Computed values

compound	symmetry	system	theory	volume per atom [Å3/atom]	experimental value
Ni3Ga2Sb2	C2/m	-	PET-OMat-S (machine-learned potential)	17.0	-
TaWMo2S8	P3m1	-	PBE+D3(BJ)	17.7	-
HfTiGe2O8	I-4m2	-	PBE	11.5	-
GeSnSTe	R3m	-	PBE	27.0	-
Mg2Ni3Ga	R-3m	-	PBEsol	13.4	-
TlNaI2	P4/mmm	-	MACE-MPA-0 (machine-learned potential)	36.7	-
h-BN	P63/mmc	-	LDA	8.5	volume 9.04 Å³/atom (diffraction)
orthorhombic La2TiO5	-	-1% [100] uniaxial strain	PBE	15.6	unstrained La2TiO5 (Pnma): volume 15.47 Å³/atom (diffraction)
wurtzite lithium chloride	-	-	PBE	21.2	LiCl (Fm-3m): volume 17.00 Å³/atom (diffraction)
Al6P5As	P-4m2	external pressure of 2 GPa	PBE+D3(BJ)	20.4	-
rock-salt SnTe	Fm-3m	-2% biaxial strain in the (110) plane	revPBE	32.7	unstrained SnTe (Fm-3m): volume 31.45 Å³/atom (diffraction)
α-ThSi2-type LaSi2	I41/amd	-	PBE	21.7	-